Calculated properties

Compound & Space group & System & experiment & Functional & Remark & Result \\
\hline
Ba2ZnWO6 & Fm-3m & - & - & r²SCAN with independent particles and HSE06's gap, where absorption reaches 1 per μm & by direct transitions alone, 0.26 eV above the indirect gap & absorption onset (α = 1 μm⁻¹) 4.85 eV \\
RbLuBeF$_6$ & #11 & - & - & HSE06 & - & static dielectric constant 7.1 \\
Zr$_4$Co$_2$In$_5$ & #10 & - & - & r²SCAN+rVV10, from the optical spectrum & - & intraband plasma energy ħω_p 2.60 eV \\
monoclinic Gd$_2$MoO$_6$ & - & - & - & Boltzmann equation in the hybrid HSE06 & without scattering by spins & anisotropy factor κ$_{lat}$(max)/κ$_{lat}$(min) at T = 300 K from the BTE with the HSE06 hybrid functional 1.34; lattice contribution to the thermal conductivity at 300 K, minimized over direction (Boltzmann equation, HSE06 hybrid functional) 2.00 W/(m K); average lattice thermal conductivity at 300 K (HSE06) 2.26 W/(m K) \\
Sc$_3$GaO$_6$ & #206 & - & - & G0W0 with spin-orbit coupling & - & calculated band-gap energy 4.97 eV \\
PrY$_3$S$_6$ & #11 & - & - & r²SCAN+rVV10 & - & bulk elastic modulus 78 GPa \\
V8N & P42/mnm & (111) surface & - & r2SCAN & - & surface energy σ 2.98 J m⁻² \\
Sc$_2$SO$_6$ & #19 & - & - & r2SCAN & - & ρ 4.05 g/cm³; energy above the convex hull of competing phases 307 meV per atom; cohesive energy per atom 5.65 eV per atom \\
Sr$_5$(AsO$_4$)$_3$F & #176 & gap: G0W0 & - & the Bethe-Salpeter equation (on r²SCAN's bands, from G0W0's gap) & - & calculated excitation energy of the lowest bright exciton (using the G0W0 quasiparticle gap) 6.56 eV \\
chalcopyrite AgInTe$_2$(101) surface & - & - & - & r²SCAN+rVV10 & - & surface energy σ 0.41 J m⁻² \\
CuHg2AlS4 & I-42m & - & - & r²SCAN+rVV10 & - & net magnetization 0.00 μ_B/atom \\
Ga$_4$GeS$_4$ & #205 & temperature: 500 & - & Boltzmann equation in r²SCAN+rVV10 & - & orientation-averaged phonon thermal conductivity at 500 K from r²SCAN Boltzmann transport calculations 5.01 W/(m K); lattice thermal conductivity along the least conductive direction at 500 K (BTE, r2SCAN) 5.01 W/(m K); lattice thermal conductivity anisotropy ratio κ$_{max}$/κ$_{min}$ at 500 K (BTE, r2SCAN) 1.00; mean phonon Γ/ω at 500 K (r2SCAN BTE) 1.17 %; relative coherence contribution to the lattice thermal conductivity at 500 K (BTE, r2SCAN) 6.30 % \\
Mo$_3$Fe$_3$C & #227 & - & - & Meep, on r²SCAN & - & dense L/S contrast of the mask 93.2 %; mask ΔBF between two pitches 9.5 nm \\
Ag3SbO4 & P41 & - & - & evGW0 & - & calculated band-gap energy 1.28 eV \\
Sr2PdAl2 & C2/c & - & - & linear response in r²SCAN & - & EPC constant λ 0.42 \\
Ba$_2$YAlTe$_5$ & #36 & - & - & r2SCAN & - & shear modulus G 16 GPa; Young's modulus (Y) 40 GPa \\
Ag$_2$Hg$_3$CdGa$_2$S$_8$ & #1 & - & - & HSE06 & - & net magnetization 0.00 μ_B/atom \\
MoRu$_3$(20$\bar{2}$1) surface & #187 & - & - & r2SCAN & - & surface energy σ 2.95 J m⁻² \\
FeSi$_4$P$_4$ & #1 & - & - & r²SCAN+rVV10 & - & ρ 3.41 g/cm³; energy above the convex hull of competing phases -38 meV per atom; cohesive energy per atom 4.55 eV per atom \\
GaAlTe3 & Cc & - & - & r2SCAN & - & a-axis lattice thermal conductivity at 300 K (r2SCAN, phonon BTE) 4.29 W/(m K); lattice thermal conductivity along the b axis at 300 K (BTE, r2SCAN) 3.28 W/(m K); c-axis lattice thermal conductivity at 300 K from the Boltzmann transport equation with r2SCAN 4.95 W/(m K); thermal-conductivity-weighted median phonon mean free path at 300 K from r2SCAN BTE calculations 100.2 nm; average lattice thermal conductivity κ$_L$ at 300 K without isotope scattering (Boltzmann transport equation, r2SCAN) 4.22 W/(m K); four-phonon scattering rate of heat-carrying phonons normalized to their total rate at 300 K (Boltzmann equation, r2SCAN functional) 9.8 % \\
CaAl$_2$O$_4$ & #4 & - & CaAl2O4 (P21/c): volume 12.76 Å³/atom (diffraction) & r2SCAN & - & mean atomic volume 12.8 Å^3/atom \\
Pr$_6$Ni$_2$N & #14 & - & - & r2SCAN & - & ρ 6.85 g/cm³; energy above the convex hull of competing phases 16 meV per atom; N(E$_F$) 0.77 per eV per atom \\
Ca$_3$WO$_6$ & #148 & - & - & r²SCAN+U & - & ρ 4.79 g/cm³; energy above the convex hull of competing phases -58 meV per atom \\
Ag$_4$Zn$_3$(107) surface & #139 & - & - & r2SCAN & - & surface energy σ 0.92 J m⁻² \\